Calculated properties

When ScAlN2 (P3m1) is calculated with GGA-PBE, the volume per atom is 12.6 Å³ per atom.

We ran r²SCAN on Li2AsPS6 (Cm) (+1% biaxial strain in the (100) plane) and found that its a-axis length is 11.37 Å, its unit cell dimension b is 7.109 Å, its c lattice constant is 6.686 Å, its density is 2.369 g/cm^3, its avg. NN distance rNN is 2.162 Å and its shortest As nearest-neighbour distance is 2.102 Å.

We ran r2SCAN+rVV10 on ZrSi3O8 (Cmmm) and found that its Debye temperature derived from elastic moduli is 940.9 K.

We ran AM05 on ZrZn3 intermetallic (Pm-3m) and found that its ΔHf is -0.31 eV/atom.

When cesium bismuth fluoride (CsBiF4) (R-3m) (at 6 GPa) is calculated with rev-vdW-DF2, the volume per atom is 18.4 Å³ per atom.

We ran PET-OMat-S (machine-learned potential) on Al3NPAs (P3m1) and found that its C44 is 37.31 GPa, its νH is 0.314, its hardness (Vickers, empirical estimate) is 5.653 GPa, its polycrystalline longitudinal elastic wave velocity vl is 6.671 km s⁻¹, its polycrystalline shear wave velocity is 3.474 km s⁻¹ and its Debye temperature derived from elastic moduli is 442.3 K.

When Hf2Ti3C2N3 (Cm) (-3% biaxial strain in the (010) plane) is calculated with GGA-PBEsol, the electronic density of states near the Fermi level (within about 0.2 eV) is 0.301 states/eV per atom, the E_strain is 36.85 meV/atom and the average of the two in-plane principal stresses (tension taken as positive) is -19.47 GPa.

When InAgOS (P3m1) is calculated with MACE-MPA-0 (machine-learned potential), the C11 is 71.83 GPa, the C12 is 44.12 GPa, the C13 is 56.53 GPa, the C33 is 101.1 GPa and the C44 is -1.02 GPa.

We ran PBE0@PBE on ZnBeSeTe (P3m1) and found that its calculated min. direct gap is 2.782 eV.

We ran SevenNet-l3i5 (machine-learned potential) on In2GaAlO6 (Cm) and found that its lowest zone-centre optic mode frequency (negative when imaginary) is 67.96 cm^-1.

We ran GGA-PBE on aluminum lead tantalum oxide (AlPb2TaO6) (Amm2) (remark: without LO-TO splitting) and found that its maximum zone-center phonon frequency (no LO-TO splitting) is 698 cm^-1.

When CuS (P42/mmc) (at 5 GPa) is calculated with GGA-PBE, the lowest zone-centre optic mode frequency (negative when imaginary) is 123.1 cm^-1.

When SrAlSn intermetallic (P63/mmc) is calculated with LAK (remark: doubtful: it includes the strain energy of another functional's geometry), the ΔHf is -0.40 eV/atom.

When Be5Sc (P6/mmm) is calculated with GGA-PBE, the a-axis length is 4.522 Å, the c lattice constant is 3.523 Å, the density is 2.396 g/cm^3 and the avg. NN distance rNN is 2.262 Å. When it is measured, a = 4.55, c = 3.5 Å (CaCu5 type) and the density is 2.381 g/cm³ (X-ray density).

When NdTlV2O8 (P4/nnc) is calculated with PBE+U, the a-axis length is 5.607 Å and the c lattice constant is 9.711 Å.

We ran GGA-PBEsol on Ti3MoCo8 intermetallic (R3m) and found that its electronic density of states near the Fermi level (within about 0.4 eV) is 1.514 states/eV per atom.

When ordered PbS0.75Se0.25 (R-3m) (at 1.5 GPa) is calculated with GGA-PBE, the relative change in volume ΔV/V0 is -2.715 %.

When NiP (P63/mmc) (on the lattice of NiAs) is calculated with GGA-PBE, the lowest zone-centre optic mode frequency (negative when imaginary) is -55.76 cm^-1.

We ran PBE+D3(BJ) on HfPtSe4 (P2/m) and found that its ΔHf is -0.76 eV/atom.

We ran HSE on magnesium cadmium zinc oxide (MgCdZnO3) (P-3m1) (+2% biaxial strain in the (11-20) plane) and found that its calculated E_gap is 2.37 eV.

When a freestanding sheet of Si is calculated with PET-OMAD-S (machine-learned potential) (remark: without LO-TO splitting), the maximum zone-center phonon frequency (no LO-TO splitting) is 588 cm^-1.

When defect chalcopyrite Ga2HgSe4 is calculated with GGA-PBE, the a-axis length is 5.873 Å, the c lattice constant is 11.01 Å, the density is 5.737 g/cm^3 and the avg. NN distance rNN is 2.492 Å. In experiments on Ga2HgSe4 (I-4), a = 5.693, c = 10.826 Å (X-ray diffraction) and the density is 6.18 g/cm³ (defect chalcopyrite).

We ran GGA-PBE on manganese iron tin germanide (MnFe5Sn2Ge2) (Cm) (+3% uniaxial strain along [100], other dimensions held) and found that its electronic density of states near the Fermi level (within about 0.2 eV) is 0.583 states/eV per atom, its spin polarization P close to the Fermi level is -5.98 %, its maximum atom-resolved spin moment is 2.203 μB, its E_strain is 9.916 meV/atom and its uniaxial stress (+ tensile, − compressive) is 6.466 GPa.

When ordered LiTa0.5Nb0.5O3 (R-3) (+3.6% biaxial strain in the (0001) plane) is calculated with GGA-PBE, the E_strain is 19.03 meV/atom and the average of the two in-plane principal stresses (tension taken as positive) is 7.676 GPa.